r2SCAN run on TaWCo6 [P4/mmm] finished: electronic density of states near the Fermi level (within about 0.2 eV) = 0.852 states/eV per atom
PBEsol run on NbMoCSi [Pmn2₁] finished: electronic density of states near the Fermi level (within about 0.4 eV) = 0.569 states/eV per atom, energy relative to the P3m1 ordering with 14% unlike pairs = -3.236 meV/atom
RPBE run on RbCuTiN₂ [P4̄m2] finished: calculated lowest direct band-gap energy E_dir = 1.290 eV
PBEsol run on Sn5Ge3 [P-43m], +2.4% biaxial strain in the (001) plane finished: D_calc = 5.460 g/cm^3, mean distance to the closest neighbouring atom = 2.703 angstrom, smallest first-neighbour distance of tin = 2.688 angstrom, largest Sn–ligand distance in the first coordination shell = 2.801 angstrom, relative change in the (001) interplanar spacing = -2.321 %
PBEsol run on β-Si3N4 [P63/m], +1.2% biaxial strain in the (0001) plane finished: E_strained − E_unstrained = 4.989 meV/atom, mean biaxial stress (tension positive) = 6.464 GPa
WC run on GeTe, sheet finished: E_vac − E_CBM = 3.48 eV
r2SCAN run on WMo₂N₃ [P6̄m2] finished: electronic density of states near the Fermi level (within about 0.4 eV) = 0.455 states/eV per atom
rigid-ion Morse (force field) run on Ba₂TiSnO₆ [Fm3̄m], P = 2 GPa finished: atomic volume = 13.2 Å³/atom
PET-OMat-S (machine-learned potential) run on SrFe₂ZrO₆ [R32] (remark: without LO-TO splitting) finished: maximum zone-center phonon frequency (no LO-TO splitting) = 699 1/cm
LDA run on AgSnF₆ [P1̄], (001) biaxial strain, ε = -1.5% finished: electronic density of states near the Fermi level (within about 0.2 eV) = 0.621 states/eV per atom, E_strained − E_unstrained = 1.365 meV/atom, mean biaxial stress (tension positive) = -0.633 GPa
PBE run on Ni₃Sb [Pm3̄m] finished: atomic volume = 13.0 Å³/atom [lab value: Ni3Sb (Pmmn): volume = 13.02 Å³/atom (diffraction)]
PET-OMat-S (machine-learned potential) run on TiWN₂ [R3̄m] finished: atomic volume = 10.0 Å³/atom
WC run on LiCu₂ [P3̄m1] finished: electronic density of states near the Fermi level (within about 0.2 eV) = 0.289 states/eV per atom, average vF = 9.394 10⁵ m/s
PBE+U run on Cr₃Co₄CuO₁₂ [Im3̄] finished: calculated k-mesh bandgap (can be wider than the actual bandgap, values under 0.1 eV given as 0) = 0.00 eV
PBE run on HfZrGe₂O₈ [C222] (remark: doubtful) finished: mh* (harmonic average over directions) = 4.806 m₀
PBE+D3(BJ) run on W2S3Te [Pmc21], -2.4% uniaxial strain along [100] (remark: doubtful) finished: average electron effective mass = 0.48 m₀